monoclinic Sc2Te3 in C2/c, #15, pressurized to 2 GPa by PET-OMAD-S (machine-learned potential) → volume 27 A^3/atom [measured: Sc2Te3 (Fddd) at ambient pressure: volume = 29.41 Å³/atom (298 K, diffraction)]
GaAl3N3As in P3m1, -0.8% biaxial strain in the (0001) plane by r2SCAN → lowest optical phonon frequency at Γ (imaginary shown as negative) 73.55 1/cm
rhombohedral BaTiS3 in R-3c, #167 by vdW-DF-C09 → enthalpy of formation -2.0 eV/atom
tetragonal Ti2Si2TeSe in P4mm, #99 by PBEsol → lowest optical phonon frequency at Γ (imaginary shown as negative) 104.0 1/cm
mitrofanovite Pt3Te4 in R-3m by vdW-DF-C09 → electronic DOS in a window of about ±0.2 eV centered on the Fermi energy 0.436 states/eV per atom
MgHgZn2S4 in I-42m by PBEsol → calculated smallest valence-to-conduction band gap at the same k-point 1.542 eV
trigonal Sb5AsP6 in P31m, #157 by r²SCAN+D3(BJ) → enthalpy of formation 0.1 eV/atom
trigonal SrCa2O3 in P-3m1, #164 by MACE-MPA-0+D3(BJ) (machine-learned potential) → bulk modulus B_0 106 GPa